[r²SCAN] trigonal RuCrMo2N4 [P-3m1], ordering with P-3m1 symmetry, 18% of pairs unlike: lattice parameter a = 2.835 Å, length of lattice vector c = 10.92 Å, ρ = 8.759 g/cm3, average nearest-neighbour interatomic distance = 2.107 Å
[PBEsol+U] LiLa2FeO6 [R-3], -3% biaxial strain in the (11-20) plane (remark: not the ground state): largest single-site spin moment (m_max) = 2.775 Bohr magnetons
[mBJ] rhombohedral ZnCaGe2O6 [R-3] (remark: doubtful): mh* (harmonic average over directions) = 2.954 mₑ
[r²SCAN] monoclinic Nb6Ti2Zr [C2/m]: density of states within about 0.2 eV of the Fermi energy = 1.555 states/eV per atom, modulus of rigidity (Hill average) = 26.00 GPa, VRH Young's modulus = 73.56 GPa, VRH Poisson's ratio = 0.415, isotropic aggregate VP = 4.879 km s⁻¹, vt (polycrystal) = 1.862 km s⁻¹
[r²SCAN+D3(BJ)] triclinic C16H4Cl4P4 [P-1], external pressure of 1.5 GPa: computed bandgap energy = 0.00 eV
[GGA-PBEsol] BSiPN4 [R3]: formation energy = -0.95 eV/atom
[rVV10] gray arsenic [R-3m], +2% strain applied along the [1-100] axis: energy relative to the unstrained structure = 2.433 meV/atom, tension-positive uniaxial stress = 1.665 GPa
[TASK] rocksaline MoMgN2, -0.5% strain applied along the [11-20] axis: mh* (harmonic average over directions) = 0.399 mₑ
[r²SCAN+rVV10] Al4As3Sb [R3m]: computed direct band gap = 1.175 eV
[LDA (VWN)] 1T-SnSe2 [P-3m1] (remark: doubtful: it includes the strain energy of another functional's geometry): energy difference ΔE with respect to the I4/mcm phase = -105.8 meV/atom
[GGA-PBEsol] monoclinic ordered LaZnAl0.75In0.25 [Pm]: volume per atom = 22.8 Å^3/atom
[PET-MAD-S 1.6 (machine-learned potential)] tetragonal Pd5Ir3 [P4/mmm]: volume per atom = 14.5 Å^3/atom
[GGA-PBEsol] orthorhombic Rh4La3Ge4 [Immm], under biaxial strain of +3% in the (001) plane: volume per atom = 20.5 Å^3/atom
[r²SCAN] Pb3Nb2O8 [R-3m], on the lattice of Ba3Nb2O8: electron effective mass m* = 1.60 mₑ
[r²SCAN] HfCr2TiN2 [Pm] (remark: doubtful): average Cr-site bond length (3 nearest neighbors) = 1.987 Å
[GGA-PBEsol] tetragonal NiMn4Ta5 [P4/mmm]: C33 = 359.2 GPa, C44 = 77.08 GPa, VRH Poisson's ratio = 0.343, isotropic aggregate VP = 5.103 km s⁻¹, vt (polycrystal) = 2.493 km s⁻¹, θD^el = 346.6 K
[MS0] monoclinic dibromogermane [C2/m]: electron effective mass m* = 0.44 mₑ
[GGA-PBEsol] tetragonal Ag4TeO5 [I4]: volume per atom = 13.4 Å^3/atom
[PET-MAD-S 1.6+D3(BJ) (machine-learned potential)] GaVO4 [P1]: volume per atom = 11.6 Å^3/atom
[PBE0] trigonal bismuth telluride [P-3m1], under biaxial strain of +2% in the (0001) plane: computed bandgap energy = 1.51 eV [measured: unstrained Bi2Te3 (tellurobismuthite, R-3m): band gap = 0.15 eV]
[r²SCAN+D3(BJ)] monoclinic TiZrHfSe6 [Cm], +2% strain along the [100] axis, no transverse cell relaxation: energy relative to the unstrained structure = 3.434 meV/atom, tension-positive uniaxial stress = 2.373 GPa
[SevenNet-l3i5 (machine-learned potential)] Ti2WCo6Ni3 [R3m]: volume per atom = 11.7 Å^3/atom
[r²SCAN] orthorhombic Ni3CrAs2 [Ibam]: net magnetization = 0.44 μB/atom
[r²SCAN] Pb2Cd3SnS6 [P3m1]: mh* (harmonic average over directions) = 0.464 mₑ, median ħω of optical transitions = 3.461 eV
[HSE] monoclinic Hg2PdCs2Cl8 [C2/m]: average Cs-site bond length (10 nearest neighbors) = 3.691 Å
[LDA] tetragonal NbLaS4 [I41/a]: computed bandgap energy = 1.16 eV
[HSEsol] Ti3Mo4 [I4/mmm], +0.8% biaxial strain in the (001) plane: computed bandgap energy = 0.00 eV
[HSE] monoclinic Cu2BiYTe4 [P2/m]: onset of the high-absorption region (α ≥ 10/μm) = 2.281 eV, reflectivity R(λ = 589 nm) = 40.30 %, n(589 nm) = 4.472, imaginary part of the refractive index at 589 nm = 0.147, n(193 nm) = 1.454, imaginary part of the refractive index at 193 nm = 1.966
[r²SCAN] orthorhombic ordered InP0.2As0.8 [Imm2]: longest P–neighbour distance in the first coordination sphere = 2.585 Å
[GGA-PBEsol] cubic Pt2Yb [Fd-3m]: volume per atom = 17.7 Å^3/atom [measured: volume = 16.75 Å³/atom (diffraction)]
[rev-vdW-DF2] hexagonal Lu2AsTe [P63/mmc] (remark: doubtful: it includes the strain energy of another functional's geometry): formation energy = -1.39 eV/atom
[mBEEF] monoclinic Au9CuAg2 [C2/m] (remark: doubtful: it includes the strain energy of another functional's geometry): formation energy = -0.05 eV/atom